First-principles data

rhombohedral In$_2$CS (R3m, no. 160), (11$\bar{2}$0) slab, 7.7 Å film by hybrid DFT (HSE06) -> ionization energy 5.3 eV
hexagonal CuAl (P$\bar{6}$m2, no. 187), (11$\bar{2}$0) slab, 8.4 Å film by EAM (force field) -> surface energy 1.4 J/m2
hexagonal Mg$_3$Au (P6$_3$/mmc, no. 194) by DFT (r2SCAN) -> DOS within ~0.4 eV of E$_F$ 0.304 states/eV per atom
rhombohedral Al$_2$Ga$_3$As$_5$ (R3m, no. 160), neutral V$_\text{As}$ (site 3 of 5), 40-atom cell, from the pure elements by DFT (r2SCAN) (remark: doubtful: it includes the strain energy of another functional's geometry) -> defect formation enthalpy ΔH$_f$ 3.8 eV
orthorhombic SnGeO$_4$ (Cmmm, no. 65), (1 0 0) slab, 6.5 Å film by PBE0@PBE -> calculated lowest direct bandgap 3.246 eV
monoclinic Cd$_5$STe$_4$ (Cm, no. 8) by revPBE+D3(BJ) -> calculated E$_{gap}$ 0.4 eV
hexagonal CuPdP (P$\bar{6}$2m, no. 189), S$_\text{P}$ (9-fold site), 11.1% S by DFT (r2SCAN) -> DOS within ~0.4 eV of E$_F$ 0.398 states/eV per atom
trigonal AlBN$_2$ (P3m1, no. 156), neutral V$_\text{B}$, under -1% of biaxial strain in the (0001) plane, 36-atom cell by DFT (r2SCAN) -> maximum site-projected spin moment 0.487 Bohr magnetons
AuBi2 (Fm-3m), (111) surface, 16.4 Å film by DFT (PBEsol) (remark: doubtful) -> DOS within ~0.2 eV of E$_F$ 0.477 states/eV per atom
WRh3 (P63/mmc), (0001) surface, 4.4 Å film by DFT (PBE) -> DOS within ~0.2 eV of E$_F$ 1.384 states/eV per atom
tetragonal NiCoMn$_2$ (P4/mmm, no. 123) by DFT (LDA) -> DOS within ~0.2 eV of E$_F$ 1.117 states/eV per atom, average Fermi velocity 2.325 10⁵ m/s, near-E$_F$ spin polarization 31.72 %, maximum site-projected spin moment 3.026 Bohr magnetons
CuAl4, (001) film, about 12 Å thick ({311} on the underlying cubic axes) by PBE+D3(BJ) -> DOS within ~0.2 eV of E$_F$ 0.392 states/eV per atom
trigonal Sn$_3$SSe$_2$ (P$\bar{3}$m1, no. 164), (10$\bar{1}$0) slab, 14.4 Å film by DFT (PBEsol) -> calculated lowest direct bandgap 0.209 eV
monoclinic hafnium oxide (P2$_1$/c, no. 14), (0 0 1) slab, 10.6 Å film by PET-MAD-S 1.6 (machine-learned potential) -> surface energy 1.7 J/m2
Rb4IrAuC4 (P-3m1), (11-20) surface, 11.0 Å film by DFT (PBE) -> surface energy 0.3 J/m2
HfSiC2 (P63mc), (11-20) surface, 8.3 Å film by DFT (LDA) -> calculated lowest direct bandgap 1.090 eV
hexagonal MoSiC$_2$ (P6$_3$mc, no. 186) by optB88-vdW -> calculated E$_{gap}$ 0.0 eV
hexagonal CoMn (P$\bar{6}$m2, no. 187), (11$\bar{2}$0) slab, 6.1 Å film by DFT (PBEsol) (remark: doubtful) -> DOS within ~0.2 eV of E$_F$ 1.479 states/eV per atom, near-E$_F$ spin polarization -9.36 %, maximum site-projected spin moment 3.228 Bohr magnetons
Sr2PH (P3m1) by DFT (PBE) (remark: doubtful: it includes the strain energy of another functional's geometry) -> formation energy per atom -0.8 eV atom⁻¹
trigonal Zn$_5$CaO$_6$ (P3m1, no. 156), neutral V$_\text{Zn}$ (site 3 of 5), 36-atom cell by DFT (PBEsol) (remark: doubtful: the moment doesn't fit the electron count, so bands are partly filled on this k-mesh) -> net spin magnetization integrated over the cell 1.743 Bohr magnetons, maximum site-projected spin moment 0.319 Bohr magnetons
WNbSe$_4$, atomically thin sheet by DFT (PBEsol) -> work function Φ 5.4 eV
L12 Ag$_3$Mg (Pm$\bar{3}$m, no. 221) by PET-OMat-S (machine-learned potential) -> formation energy per atom -0.2 eV atom⁻¹
monoclinic PtSn$_2$S$_3$Se$_3$ (Cm, no. 8), atomically thin sheet, 1 layer by HSE06@PBE -> calculated lowest direct bandgap 1.905 eV
trigonal Cd$_2$STe (P3m1, no. 156) by Stillinger-Weber (force field) -> bulk elastic modulus 49 GPa
cubic Ga$_6$MnLa$_2$ (Fm$\bar{3}$m, no. 225) by MACE-MPA-0 (machine-learned potential) -> bulk elastic modulus 60 GPa
orthorhombic Al$_9$Ta$_2$W (Fmmm, no. 69) by DFT (r2SCAN) -> volume 15 Å3/atom
rhombohedral Pd$_2$MnTiSb$_2$ (R3m, no. 160), neutral Pd$_\text{Ti}$, 24-atom cell by DFT (LDA) -> DOS within ~0.4 eV of E$_F$ 0.411 states/eV per atom, near-E$_F$ spin polarization 42.51 %, net spin magnetization integrated over the cell 16.02 Bohr magnetons, maximum site-projected spin moment 3.799 Bohr magnetons
Hf3ZrS4Se4 (Pm), sheet, 2 layers by hybrid DFT (HSE06) -> calculated lowest direct bandgap 1.375 eV
monoclinic mercurous sulfate (Hg$_2$SO$_4$) (P2/c, no. 13) by DFT (PBEsol) (remark: doubtful: it includes the strain energy of another functional's geometry) -> formation energy per atom -1.0 eV atom⁻¹; vs experimental value: formation enthalpy = -740 kJ/mol (298.15 K, CODATA evaluation of measurements)
tetragonal NiPd$_2$RuGe$_2$ (P$\bar{4}$m2, no. 115), neutral V$_\text{Ge}$, 24-atom cell, from the pure elements by SevenNet-0 (machine-learned potential) -> defect formation enthalpy ΔH$_f$ 2.5 eV
WAlN2 (P3m1), (11-20) surface, 7.4 Å film by DFT (PBE) -> work function Φ 3.5 eV
o-silicon phosphide, atomically thin sheet, 1 layer by r2SCAN+D3(BJ) -> nearest-neighbor distance averaged over all atoms 2.257 Å, thickness t measured between outermost atomic centres 4.670 Å, unit cell dimension a 3.510 Å, lattice parameter b 20.37 Å